Simulation summary

formula & symmetry & system & functional & remark & result & observed \\
\hline
SnSi$_3$Ge$_4$ & No. 156 & point defect Si$_{\mathrm{i}}^{×}$, 32-atom supercell, referenced to the pure elements & PET-MAD-S 1.6 (machine-learned potential) & - & defect formation energy 3.10 eV & - \\
Li$_2$Mn$_3$NbO$_8$ & No. 12 & point defect Mg$_{\mathrm{Mn}}$ (site 2 of 2), 1 in every 6 substituted & DFT-PBE & - & substitution energy -2.27 eV & - \\
Ta$_2$NbVO$_{10}$ & No. 6 & point defect N$_{\mathrm{O}}$ (site 9 of 10), dopant: N, 10% & PBE0 & doubtful: the run may have ended in a false, metastable or unconverged electronic or spin state & computed widest gap near the Fermi level 0.368 eV; computed gap between filled and empty levels 0.000 eV; net spin moment of the cell 0.500 μB; largest spin moment on one atom 0.325 μB & - \\
3R-NbS2 & R3m & sheet, 3 layers & rVV10 & - & work function 6.26 eV & - \\
MgSnSSe(11$\bar{2}$0) & No. 160 & 5.9 Å slab & vdW-DF2 & doubtful: it includes the strain energy of another functional's geometry & surface energy 0.34 J/m² & - \\
BaPtSi3 & I4mm & La substituting for Ba, 1 in 5 & DFT-PBEsol & - & density of states within about 0.4 eV of the Fermi level 0.317 states/eV per atom & - \\
BiSbSeTe$_2$ & No. 8 & point defect Cl$_{\mathrm{Se}}$ (3-fold site), 1 in every 6 substituted & MACE-MPA-0+D3(BJ) (machine-learned potential) & - & substitution energy -0.67 eV & - \\
beta1-Cu$_3$Al(110) & No. 225 & 4.1 Å slab & DFT-r2SCAN & - & work function 4.71 eV & - \\
vacancy-ordered double perovskite PtCs$_2$Cl$_6$ & - & - & DFT-PBE & - & energy of formation -1.32 eV per atom & - \\
Mo$_2$SeS$_3$ & - & nanosheet & RPBE & - & electron affinity 3.91 eV & - \\
Mn$_3$Fe$_3$Sb$_2$P & No. 174 & - & DFT-PBEsol & doubtful: it relaxed to a cell whose proportions differ from the given one's by over 8% & density of states within about 0.4 eV of the Fermi level 0.697 states/eV per atom; spin polarisation near the Fermi level -27.90 %; largest spin moment on one atom 2.984 μB; energy of mixing from MnFeP and MnFeSb in the P-62m structure 1.585 meV/atom & - \\
delta′-Ti$_2$N & - & - & DFT-PBE & - & energy of formation -1.37 eV per atom & Ti2N (P42/mnm): formation enthalpy -397.4 kJ/mol (handbook value quoted as experimental) \\